Simulation summary

According to GFN1-xTB (tight binding), AlB4P3As2 (#160) (at p = 3 GPa) (remark: without LO-TO splitting) has an ω_max(Γ) of 738 cm⁻¹.
According to PBEsol, GeTiO4 (#9) ((100) in-plane biaxial strain of +2%) (remark: without LO-TO splitting) has an ω_max(Γ) of 1003 cm⁻¹.
According to r²SCAN, ordered Mg0.4Cd0.6S0.2Se0.8 (#160) ((0001) in-plane biaxial strain of -1.5%) (remark: without LO-TO splitting) has an ω_max(Γ) of 336 cm⁻¹.
At the r²SCAN level, Ta2ZnAl (#38) ((001) in-plane biaxial strain of +3%, no out-of-plane cell relaxation) (remark: without LO-TO splitting) shows an ω_max(Γ) of 349 cm⁻¹.
According to HSE06, HfMg5 (#65) (remark: without LO-TO splitting) has an ω_max(Γ) of 261 cm⁻¹.
According to PBEsol, Zr3IrCuNiAl3 (#174) (remark: without LO-TO splitting) has an ω_max(Γ) of 327 cm⁻¹.
According to PBEsol, AgCuMgSnTe4 (#82) (remark: without LO-TO splitting) has an ω_max(Γ) of 253 cm⁻¹.
According to HSEsol, CaLaAgGa (F-43m) (on the lattice of CaLaCuGa) (remark: without LO-TO splitting) has an ω_max(Γ) of 189 cm⁻¹.
At the PBEsol level, ordered Ba0.25Ca0.75Se (#123) (at p = 4 GPa) (remark: without LO-TO splitting) shows an ω_max(Γ) of 254 cm⁻¹.
At the PBEsol level, Zr3MoRh2 (#123) (remark: without LO-TO splitting) shows an ω_max(Γ) of 240 cm⁻¹.
At the PET-OMat-S (machine-learned potential) level, ScB3N4 (#115) (remark: without LO-TO splitting) shows an ω_max(Γ) of 1092 cm⁻¹.
At the PBEsol level, ordered Cd0.4Hg0.6Te (#160) (remark: without LO-TO splitting) shows an ω_max(Γ) of 152 cm⁻¹.
At the r²SCAN level, ZrPd5 (#65) (remark: without LO-TO splitting) shows an ω_max(Γ) of 201 cm⁻¹.
When unstrained CaV2O6 (C2/m) is measured, the highest zone-centre phonon is 958 cm⁻¹ (powder, Raman spectroscopy). According to r²SCAN, CaV2O6 (C2/m) (+1% uniaxial strain along [001]) (remark: without LO-TO splitting) has an ω_max(Γ) of 1001 cm⁻¹.
Experimentally, unstrained CrSi2 (P6422) has a highest zone-centre phonon of 456 cm⁻¹ (single crystal, 295 K, circularly polarised Raman). According to PBEsol, CrSi2 (#70) ((001) in-plane biaxial strain of +3%, no out-of-plane cell relaxation) (remark: without LO-TO splitting) has an ω_max(Γ) of 472 cm⁻¹.
At the PBEsol level, Ta2O5 (Pmmn) (-2% biaxial strain in the (001) plane) (remark: without LO-TO splitting) shows an ω_max(Γ) of 1052 cm⁻¹.
At the PET-OMat-S (machine-learned potential) level, Sr2Cd3O5 (#71) (remark: without LO-TO splitting) shows an ω_max(Γ) of 563 cm⁻¹.
According to PBEsol, VPbO2 (#166) (uniaxial [1-100] strain of +3%) (remark: without LO-TO splitting) has an ω_max(Γ) of 491 cm⁻¹.
At the r²SCAN level, Ga2Te3 (#109) (remark: without LO-TO splitting) shows an ω_max(Γ) of 254 cm⁻¹.
In experiments on unstrained KZnF3 (cubic perovskite, Pm-3m), the highest zone-centre phonon is 440 cm⁻¹ (highest of three infrared-active f1u modes, infrared absorption). According to PBEsol, cubic KZnF3 ((001) in-plane biaxial strain of -1.5%) (remark: without LO-TO splitting) has an ω_max(Γ) of 465 cm⁻¹.
As measured, unstrained SiO2 (rutile (stishovite), P42/mnm) has a highest zone-centre phonon of 967 cm⁻¹ (Raman scattering). According to r²SCAN, orthorhombic tridymite (SiO2) (#20) ((001) in-plane biaxial strain of +1%) (remark: without LO-TO splitting) has an ω_max(Γ) of 1258 cm⁻¹.
At the PBEsol level, InAlSb2 (P3m1) (remark: without LO-TO splitting) shows an ω_max(Γ) of 305 cm⁻¹.
According to HISS+SOC, RbCaSbI6 (P312) (remark: without LO-TO splitting) has an ω_max(Γ) of 187 cm⁻¹.
At the PET-MAD-S 1.6 (machine-learned potential) level, Sr3SSe2 (#164) (uniaxial [1-100] strain of +0.5%) (remark: without LO-TO splitting) shows an ω_max(Γ) of 243 cm⁻¹.